Simulation summary

- HgZn3S3Se in R3m, rhombohedral: GGA-PBEsol (remark: doubtful) one-third of the trace of the high-frequency dielectric tensor 7.546, direction-averaged n(0) 2.747
- AgCd2InS4 in I-42m, -3% biaxial strain in the (001) plane: GGA-PBEsol (remark: doubtful) one-third of the trace of the high-frequency dielectric tensor 7.550, direction-averaged n(0) 2.748
- Zn2AsBr in I-42d, tetragonal: GGA-PBEsol (remark: doubtful) one-third of the trace of the high-frequency dielectric tensor 7.510, direction-averaged n(0) 2.740
- Cs2Sn2Te5S in P1: r²SCAN (remark: doubtful) one-third of the trace of the high-frequency dielectric tensor 6.785, direction-averaged n(0) 2.605
- KSrHgAs in F-43m, cubic: HLE16 one-third of the trace of the high-frequency dielectric tensor 12.05, direction-averaged n(0) 3.471, birefringence Δn (n_e − n_o) 0.000
- AlPS2Se2 in P1: N12 one-third of the trace of the high-frequency dielectric tensor 5.545, direction-averaged n(0) 2.355
- SiO2 in C2, monoclinic: GGA-PBEsol one-third of the trace of the high-frequency dielectric tensor 2.220, direction-averaged n(0) 1.490 [experiment: SiO2 (phase not stated): electronic permittivity 2.37; SiO2 (quartz, P3121): refractive index 1.553 (at 589.3 nm, 293 K)]
- NaHgTe in C2/m, monoclinic: r²SCAN one-third of the trace of the high-frequency dielectric tensor 6.868, direction-averaged n(0) 2.621
- LiYRhP in F-43m, cubic: GGA-PBEsol (remark: doubtful) one-third of the trace of the high-frequency dielectric tensor 18.89, direction-averaged n(0) 4.346
- Cs2Rb2I3Br in Cm, monoclinic: r²SCAN one-third of the trace of the high-frequency dielectric tensor 2.604, direction-averaged n(0) 1.614
- BaLa2ZnTe5 in I4/mcm: r²SCAN (remark: doubtful) one-third of the trace of the high-frequency dielectric tensor 8.969, direction-averaged n(0) 2.995
- Rb4H2O2BrCl in Pm, monoclinic: GGA-PBEsol one-third of the trace of the high-frequency dielectric tensor 2.548, direction-averaged n(0) 1.596
- PbGa2Te4 in Cccm: GGA-PBEsol (remark: doubtful) one-third of the trace of the high-frequency dielectric tensor 16.03, direction-averaged n(0) 4.004
- Mg4TeS2Se in Pmm2, orthorhombic: r²SCAN one-third of the trace of the high-frequency dielectric tensor 4.267, direction-averaged n(0) 2.066
- CdZn3Ge2O8 in R-3m: GGA-PBEsol (remark: doubtful) one-third of the trace of the high-frequency dielectric tensor 4.833, direction-averaged n(0) 2.198
- Na2CdTiO4 in I-4: r²SCAN+D3(BJ) one-third of the trace of the high-frequency dielectric tensor 3.169, direction-averaged n(0) 1.780, birefringence Δn (n_e − n_o) 0.064
- Ag2CdSiS4 in Pmn21, orthorhombic, (010) plane strained biaxially by -2.4%: GGA-PBEsol (remark: doubtful) one-third of the trace of the high-frequency dielectric tensor 6.867, direction-averaged n(0) 2.620
- Bi2Te3 in R-3c: r²SCAN+D4 (remark: doubtful) one-third of the trace of the high-frequency dielectric tensor 22.12, direction-averaged n(0) 4.704 [experiment: Bi2Te3 (R-3m): electronic permittivity 50 (single crystal, along c, infrared optics), refractive index 9.2]
- Hf3N4 in C2/m, monoclinic, -2.25% (001) biaxial strain, out-of-plane dimension fixed: r²SCAN (remark: doubtful) one-third of the trace of the high-frequency dielectric tensor 8.828, direction-averaged n(0) 2.971
- thortveitite-type Sc2Ge2O7, +3% (100) biaxial strain, out-of-plane dimension fixed: r²SCAN+D3(BJ)-ATM one-third of the trace of the high-frequency dielectric tensor 3.604, direction-averaged n(0) 1.898 [experiment: unstrained Sc2Ge2O7 (C2/m): refractive index 1.847]
- BaMg2O3 in Immm, orthorhombic: LDA one-third of the trace of the high-frequency dielectric tensor 3.840, direction-averaged n(0) 1.960
- ZnCd3Te4 in R3m, rhombohedral: r²SCAN (remark: doubtful) one-third of the trace of the high-frequency dielectric tensor 7.664, direction-averaged n(0) 2.768
- hexagonal La2O3 in P-3m1, +1.5% uniaxial strain along [11-20]: r²SCAN+D3(BJ)-ATM one-third of the trace of the high-frequency dielectric tensor 4.450, direction-averaged n(0) 2.110 [experiment: unstrained La2O3 (P-3m1): electronic permittivity 4 (from refractive index squared), refractive index 1.89 (at 2000 nm)]
- CdZn3Te2S2 in Amm2, orthorhombic: r²SCAN+D3(BJ) (remark: doubtful) one-third of the trace of the high-frequency dielectric tensor 6.766, direction-averaged n(0) 2.601
- OsRuP4 in P2/m, monoclinic: GGA-PBEsol (remark: doubtful) one-third of the trace of the high-frequency dielectric tensor 18.64, average κ_L at room temperature 39.92 W/m·K, mean κ_lat of the monoisotopic crystal at room temperature 41.83 W/m·K, direction-averaged n(0) 4.317
- Y3AlIn2O9 in Cc: r²SCAN one-third of the trace of the high-frequency dielectric tensor 3.874, direction-averaged n(0) 1.968
- Cs3KH4O4 in P1, triclinic: r²SCAN one-third of the trace of the high-frequency dielectric tensor 2.664, direction-averaged n(0) 1.632
- BaSr2Y4O9 in R3, rhombohedral: GAM one-third of the trace of the high-frequency dielectric tensor 3.897, direction-averaged n(0) 1.974, birefringence Δn (n_e − n_o) 0.016
- Cd4Se3O in P-43m, cubic: AK13 (remark: doubtful) one-third of the trace of the high-frequency dielectric tensor 5.511, direction-averaged n(0) 2.348
- InGa6P7 in R3m, rhombohedral, P = 6 GPa: GGA-PBEsol (remark: doubtful) one-third of the trace of the high-frequency dielectric tensor 10.38, direction-averaged n(0) 3.221
- MgGa2GeN4 in Pmm2, orthorhombic: GGA-PBEsol (remark: doubtful) one-third of the trace of the high-frequency dielectric tensor 5.848, average κ_L at room temperature 60.62 W/m·K, mean κ_lat of the monoisotopic crystal at room temperature 65.17 W/m·K, direction-averaged n(0) 2.418
- Ca3Ga2O6 in I4/mmm, tetragonal, P = 6 GPa: LDA one-third of the trace of the high-frequency dielectric tensor 4.051, direction-averaged n(0) 2.013, birefringence Δn (n_e − n_o) -0.043